Task: estimate the r2SCAN meta-GGA result for the monoclinic Zn2Si2SbAs3 (001) surface in C2, #5 (remark: may be polar).
Answer: surface energy 0.9 J/m²

Task: estimate the r2SCAN+rVV10 result for monoclinic InAsSe in C2/m, #12.
Answer: shear modulus 17 GPa and Young's modulus 42 GPa

Q: What does r2SCAN+U give for monoclinic strontium nickel manganese oxide Sr16Ni15MnO48 in Cm, #8 (remark: the magnetic order is undecided)?
A: The magnetic moment is 0.0 μB per atom.

Q: What does DD-r2SCANH with spin-orbit coupling give for monoclinic barium cadmium tin oxide Ba8CdSn7O16 in Cm, #8?
A: The excess of the least direct gap over the band gap by DD-r2SCANH is 0.29 eV.

Task: estimate the r2SCAN meta-GGA result for cubic HfP (hafnium phosphide) in Fm-3m, #225.
Answer: volume 18 Å³ per atom

In experiments on PbBrF (P4/nmm), the volume is 22.10 Å³/atom (diffraction).
Q: What does HSE06+D3 give for tetragonal PbBrF (lead fluorobromide) in P4/nmm, #129?
A: The volume is 22 Å³ per atom.

Q: What does r2SCAN meta-GGA give for Ga2GeSe in I-42d?
A: The density is 5.08 g/cm³, the energy above competing phases is -8 meV/atom and the cohesive energy is 3.37 eV/atom.

Task: estimate the r2SCAN meta-GGA result for a (105) slab of tetragonal Ru2Pt3 intermetallic in I4/mmm, #139.
Answer: work function 5.4 eV

Task: estimate the r2SCAN+rVV10 result for Y3GeN2 in P63/mmc.
Answer: shear modulus 84 GPa and Young's modulus 206 GPa

As measured, V (Im-3m) has a volume of 13.85 Å³/atom (diffraction).
Q: What does r2SCAN+rVV10 give for cubic V (vanadium) in Im-3m, #229?
A: The volume is 13 Å³ per atom.

Task: estimate the r2SCAN meta-GGA result for CuPt-ordered InGaP2.
Answer: bulk modulus 75 GPa

Task: estimate the r2SCAN meta-GGA result for a Co interstitial (Co_i) in hexagonal ThMg15 intermetallic in P-6m2, #187 (remark: for that concentration alone, with the framework broken).
Answer: binding energy of one added Co atom -0.67 eV

Q: What does r2SCAN meta-GGA give for hexagonal Zr3Ru3Ge2B in P-62m, #189?
A: The resistivity times mean free path is 18.7 10⁻¹⁶ Ω m², the resistivity times mean free path, along the best axis is 7.0 10⁻¹⁶ Ω m², the resistivity times mean free path, along the worst axis is 120.3 10⁻¹⁶ Ω m² and the spin polarisation of the current, negative for the minority spin is 0.00 %.

Task: estimate the r2SCAN meta-GGA result for the (10-14) surface of Mo6Ni7 in R-3m.
Answer: surface energy 2.8 J/m²

Task: estimate the r2SCAN+U+rVV10 result for orthorhombic bismuth gallium oxide BiGaO3 in Pnma, #62.
Answer: volume 12 Å³ per atom

Task: estimate the the study of adsorption in HSE06+D4 (starting from r2SCAN+rVV10's structures) result for the orthorhombic HfGeTe3 (001) surface in Pnma, #62.
Answer: adsorption energy of CO by HSE06+D4 -0.20 eV

Task: estimate the r2SCAN+rVV10 result for monoclinic Ca2Pd2In intermetallic in C2/c, #15.
Answer: formation energy -0.8 eV per atom

Task: estimate the r2SCAN meta-GGA result for monoclinic scandium zirconium nitride ScZr4N5 in C2/m, #12.
Answer: density 6.69 g/cm³, energy above competing phases 9 meV/atom, cohesive energy 7.08 eV/atom and states at Fermi level 0.29 per eV per atom

Task: estimate the RPBE result for the hexagonal gadolinium iron boride GdFe4B (10-10) surface in P6/mmm, #191.
Answer: adsorption energy of H by RPBE -0.771 eV

Task: estimate the the study of a defect (r2SCAN+rVV10, against HSE06's band edges) result for a Mg interstitial (Mg_i) in trigonal InGeSe3 in P-31m, #162.
Answer: defect's formation energy in mid-gap, under the growth that favours it 0.15 eV and interstitial's formation energy in mid-gap, from its element -2.22 eV

Q: What does r2SCAN+rVV10 give for a (001) slab of orthorhombic Co8Pt intermetallic in Cmcm, #63?
A: The surface energy is 2.5 J/m².

Q: What does r2SCAN+rVV10 give for a (111) slab of cubic Rb3CoF6 (rubidium hexafluorocobaltate(III)) in Fm-3m, #225 (remark: about 1.8 eV more on a face of like energy; the crystal distorts in a learned potential)?
A: The semilocal electron affinity is 0.95 eV and the semilocal ionisation energy is 3.70 eV.

Task: estimate the r2SCAN+rVV10 result for the triclinic CdSnGeAsP (03-1) surface in P1, #1.
Answer: surface energy 0.8 J/m²

Task: estimate the r2SCAN meta-GGA result for the neutral O vacancy (VO) in monoclinic Pb2Mg(BO3)2 in C2/m, #12 (under oxygen-rich conditions).
Answer: formation energy 5.4 eV